Crystal  Symmetry  Case  Theory  Remark  Result  expt.
tetragonal HfZrTa$_{2}$O$_{8}$  #115  -  r²SCAN+rVV10  -  theoretical band gap 0.00 eV  -
ScAlN2  P3m1  at 6 GPa  WC  -  theoretical smallest direct gap 3.188 eV  -
monoclinic GeSi$_{5}$C$_{5}$Sn  #8  -  MACE-MPA-0 (machine-learned potential)  -  elastic Debye temperature 604.9 K  -
trigonal InAlP$_{2}$  #156  keeping the GaAlP$_{2}$ lattice  PBE0@PBE  -  theoretical smallest direct gap 3.431 eV  Al0.5In0.5P (alloy, F-43m): smallest direct gap = 2.61 eV (film, 6e+17 carriers per cm³, p-type cladding layer in laser structure, photoreflectance)
BiSb3Se6  -  sheet, +2.25% biaxial strain in its plane  MS2  -  theoretical smallest direct gap 0.909 eV  -
orthorhombic Pb$_{2}$TiHfO$_{6}$  #25  -  optB88-vdW  -  formation energy -2.77 eV per atom  -
cubic Ba$_{2}$TlReO$_{6}$  #225  -  DFT (PBE)  -  lowest optical phonon at the zone centre (negative if imaginary) -217.6 cm⁻¹  -
wurtzite indium monophosphide  #186  -  HSE03  -  theoretical band gap 1.27 eV  InP (P63mc): band gap = 1.42 eV (nanostructure, 300 K, photoluminescence)
cubic Rb$_{2}$KInF$_{6}$  #225  -  DFT (PBEsol)  -  volume 19.0 Å³ per atom  volume = 18.78 Å³/atom (298 K, diffraction)
FeNbTe3  P21/m  no spin  r²SCAN+rVV10  doubtful: it includes the strain energy of another functional's geometry  energy relative to the ferromagnetic start 760.2 meV per Fe atom  -
hexagonal CoPt$_{2}$Cu  #187  -  DFT (r2SCAN)  -  magnetic moment 0.63 μB per atom  -
SnGeSe4  P-3m1  -  PBE+D3(BJ)  -  density of states within about 0.4 eV of the Fermi level 0.264 states/eV per atom  -
h-BN  P63/mmc  +1% uniaxial strain along [11-20]  rev-vdW-DF2  -  volume 9.1 Å³ per atom  unstrained BN (P63/mmc): volume = 9.04 Å³/atom (diffraction)
monoclinic Lu$_{3}$Sb$_{3}$V$_{2}$O$_{14}$  #5  -  DFT (r2SCAN)  -  largest spin moment on one atom 2.660 μB  -
monoclinic Pt$_{3}$PdGeSi$_{3}$  #6  -  DFT (r2SCAN)  -  density of states within about 0.2 eV of the Fermi level 0.240 states/eV per atom  -
rhombohedral RuCoSi$_{4}$  #166  under an applied pressure of 4 GPa  DFT (PBEsol)  -  change in volume -2.025 %  -
trigonal Ba$_{2}$Bi$_{2}$Te$_{5}$  #164  -  optB88-vdW  -  density of states within about 0.2 eV of the Fermi level 1.135 states/eV per atom  -
monoclinic Sn$_{3}$GeO$_{8}$  #12  -3% axial strain in the [100] direction  MS2  -  theoretical smallest direct gap 1.038 eV  -
monoclinic BeHg$_{2}$Zn$_{2}$O$_{5}$  #12  -  DFT (PBE)  -  mean distance from the Be site to its 6 nearest neighbours 2.179 Å  -
AlB3Sb2P2  Pmm2  -  PBE+D3(BJ)  -  density of states within about 0.2 eV of the Fermi level 0.194 states/eV per atom  -
orthorhombic Pb$_{3}$HfTi$_{2}$O$_{9}$  #25  -  DFT (PBEsol)  -  density 8.755 g/cm³; mean distance to the nearest neighbour 2.023 Å; lattice constant a 3.974 Å; lattice constant b 11.79 Å; lattice constant c 4.211 Å; mean distance from the Hf site to its 6 nearest neighbours 2.071 Å  -
tetragonal Li$_{2}$Ag$_{3}$  #139  biaxially strained by +1.6% in the (001) plane  MACE-MPA-0 (machine-learned potential)  -  energy relative to the unstrained cell 0.836 meV/atom; mean in-plane stress, positive in tension 0.522 GPa  -
hexagonal CuCo$_{3}$  #187  under an applied pressure of 20 GPa  DFT (PBEsol)  -  magnetic moment 0.00 μB per atom  -
PbCdTe2  P3m1  -  PET-OMAD-S (machine-learned potential)  -  elastic constant C11 38.00 GPa; elastic constant C12 21.02 GPa; elastic constant C13 22.61 GPa; elastic constant C33 42.94 GPa; elastic constant C44 -13.74 GPa  -